| formula | space group | system | functional | remark | result | experiment |
|---|---|---|---|---|---|---|
| Hf<sub>3</sub>CdO<sub>4</sub>H<sub>6</sub> | Fm-3m | 12 GPa | DFT (PBEsol) | - | mean atomic volume 9.1 Å^3/atom | - |
| BiAsS<sub>3</sub> | - | two-dimensional crystal | DFT (PBEsol) | - | theoretical band-gap energy 0.92 eV | - |
| In<sub>2</sub>PBr | Ima2 | - | DFT (PBEsol) | - | E<sub>form</sub> -0.20 eV per atom | - |
| GaInAs<sub>2</sub> | P3m1 | -0.75% (11-20) biaxial strain | r2SCAN meta-GGA | - | energy relative to the unstrained structure 1.245 meV atom⁻¹; ⟨σ<sub>∥</sub>⟩ (tension positive) -0.995 GPa | - |
| CdZnSe2 | P-4m2 | - | DFT (PBEsol) | - | min. optical phonon freq. at Γ (imag. as negative) 51.76 cm-1 | - |
| NiS | Fm-3m | - | DFT (PBEsol) | - | Debye temperature from elastic constants 434.2 K; elastic constant C<sub>11</sub> 224.2 GPa; elastic constant C<sub>12</sub> 104.9 GPa; elastic constant C<sub>13</sub> 136.2 GPa; elastic constant C<sub>33</sub> 203.5 GPa; elastic constant C<sub>44</sub> 86.76 GPa | NiS (P63/mmc): Debye temperature 373 K (calorimetric, low-temperature heat capacity) |
| Ta2NbMo2C5 | I4/mmm | - | PET-OMat-S (machine-learned potential) | without LO-TO splitting | highest optical phonon frequency at Γ 634 cm-1 | - |
| Al<sub>8</sub>P<sub>3</sub>As<sub>5</sub> | Amm2 | using the Ga<sub>8</sub>P<sub>3</sub>As<sub>5</sub> cell parameters | r2SCAN meta-GGA | - | theoretical direct band gap 1.752 eV | - |
| SnGe7 | Amm2 | - | PET-MAD-S 1.6 (machine-learned potential) | - | E<sub>form</sub> 0.03 eV per atom | - |
| Zn<sub>5</sub>SSe<sub>2</sub>Te<sub>2</sub> | R3m | under uniaxial strain of +2.4% in the [11-20] direction | PBE+D3(BJ) | doubtful: the gap is so narrow that the bands may be inverted | harmonic mean of the directional hole effective masses 0.177 mₑ | - |
| ZrSe<sub>2</sub> | P4<sub>2</sub>/nmc | - | DFT (PBEsol) | - | theoretical direct band gap 0.477 eV | ZrSe2 (P-3m1): smallest direct gap 1.61 eV |
| GaIn<sub>3</sub>Te<sub>4</sub> | I422 | - | r2SCAN meta-GGA | - | E<sub>form</sub> -0.32 eV per atom | - |
| TiW2Ta2 | Cm | -3.6% uniaxial strain along [001] | EAM (force field) | - | energy relative to the unstrained structure 22.32 meV atom⁻¹; uniaxial stress (tension positive) -12.28 GPa | - |
| WZrSe<sub>2</sub>Te<sub>2</sub> | P3m1 | - | PET-OMat-S (machine-learned potential) | doubtful: it includes the strain energy of another functional's geometry | E<sub>form</sub> -0.57 eV per atom | - |
| SnS<sub>2</sub> | - | two-dimensional crystal | SevenNet-l3i5 (machine-learned potential) | - | mean 2D Young's modulus 55.40 N/m | - |
| VTaSi2 | Pmmm | - | DFT (PBEsol) | - | mean atomic volume 14.1 Å^3/atom | - |
| Ta2Nb2AsP3 | C2 | -2% uniaxial strain along [100] | PET-OMat-S (machine-learned potential) | - | mean atomic volume 16.3 Å^3/atom | - |
| CdPbSe<sub>2</sub> | Cm | - | DFT-LDA | - | E<sub>form</sub> -0.55 eV per atom | - |
| RbYMn2O6 | P-6m2 | - | SevenNet-l3i5 (machine-learned potential) | without LO-TO splitting | highest optical phonon frequency at Γ 664 cm-1 | - |
| TiO<sub>2</sub>-II | Pbcn | under uniaxial strain of -0.5% in the [001] direction | PBEsol0 | - | theoretical band-gap energy 4.96 eV | TiO2 (Pbcn): band gap 3.18 eV (powder, nanostructure, valence-loss EELS and UV-VIS diffuse reflectance) |
| CoFe<sub>7</sub> | Cmmm | - | DFT-LDA | - | density of electronic states g(E) within roughly 0.2 eV on either side of the Fermi level 0.966 states/eV per atom; spin polarization near E<sub>F</sub> 16.92 %; maximum spin magnetic moment on a single atom 2.454 μB | - |
| α-Al<sub>2</sub>O<sub>3</sub> | R-3c | - | DFT (PBEsol) | without LO-TO splitting | highest optical phonon frequency at Γ 734 cm-1 | highest zone-centre phonon 751 cm⁻¹ (corundum, ceramic, Raman backscattering) |
| Sn<sub>2</sub>InAu<sub>2</sub>Ag<sub>3</sub> | Pm | - | r2SCAN meta-GGA | - | shortest Ag–X distance (X in the first shell) 2.808 Å; maximum first-shell Ag–neighbour separation r<sub>max</sub> 3.257 Å | - |
| Mo<sub>2</sub>W<sub>3</sub> | C2/m | - | DFT (PBE) | - | density of electronic states g(E) within roughly 0.2 eV on either side of the Fermi level 0.521 states/eV per atom | - |
| In2PAs | I-42d | +1.5% uniaxial strain along [001] | DFT (PBE) | - | lattice parameter a 6.041 Å; unit-cell parameter c 12.31 Å; crystallographic density D<sub>x</sub> 4.962 g/cm³; mean nearest-neighbour (NN) spacing 2.613 Å; shortest As–X distance (X in the first shell) 2.673 Å; maximum first-shell As–neighbour separation r<sub>max</sub> 2.673 Å | - |
| TiSiC<sub>2</sub> | P6<sub>3</sub>mc | - | AM05 | without LO-TO splitting | highest optical phonon frequency at Γ 802 cm-1 | - |
| HfTiN2 | P4/mmm | +2% biaxial strain in the (001) plane | DFT (PBEsol) | - | density of electronic states g(E) within roughly 0.2 eV on either side of the Fermi level 0.413 states/eV per atom; avg. Fermi velocity v<sub>F</sub> 7.328 10⁵ m/s; ⟨σ<sub>∥</sub>⟩ (tension positive) 11.82 GPa | - |
| Mg5S3SeTe | Imm2 | - | MACE-MPA-0 (machine-learned potential) | without LO-TO splitting | highest optical phonon frequency at Γ 367 cm-1 | - |
| Ti<sub>2</sub>Zr<sub>2</sub>Si<sub>3</sub>Ge | Pm | shear strain of +1.5% between the [100] and [001] directions | optB88-vdW | - | density of electronic states g(E) within roughly 0.2 eV on either side of the Fermi level 0.284 states/eV per atom | - |
| Cs2NaInF6 | Fm-3m | - | DFT (PBEsol) | - | lattice parameter a 8.869 Å; crystallographic density D<sub>x</sub> 4.927 g/cm³; mean nearest-neighbour (NN) spacing 2.324 Å | a = 8.905 Å (diffraction), density 4.87 g/cm³ (K2NaCrF6 type, X-ray density) |
| Al<sub>5</sub>P<sub>3</sub>As<sub>2</sub> | R3m | - | PET-MAD-S 1.6 (machine-learned potential) | without LO-TO splitting | highest optical phonon frequency at Γ 465 cm-1 | - |
| PdPtRb<sub>4</sub> | R-3m | - | DFT (PBEsol) | - | Debye temperature from elastic constants 112.7 K | - |